Calculated properties

formula	symmetry	case	functional	remark	result	observed
beta-N4Si3	-	neutral vacancy on the nitrogen sublattice (site 1 of 2), calculated in a cell of 28 atoms	RPBE	-	calculated largest energy gap near the Fermi level 2.206 eV; calculated electronic gap between occupied and empty levels 0.000 eV	undoped N4Si3 (amorphous): band gap 5.0 eV (approximate value)
I3PbTl	Cmcm	neutral vacancy on the iodine sublattice (site 2 of 2), calculated in a cell of 30 atoms	PBEsol0	doubtful	calculated largest energy gap near the Fermi level 1.435 eV	undoped I3PbTl (Cmcm): band gap 2.25 eV (single crystal)